Computed values

C20H20F6O4PS12 (P-1), +1.5% uniaxial strain along [010]
functional: r2SCAN+D3(BJ)
cell volume per atom: 11.8 Å3/atom
observed: unstrained C20H20F6O4PS12 (P-1): volume 12.20 Å³/atom (293 K, diffraction)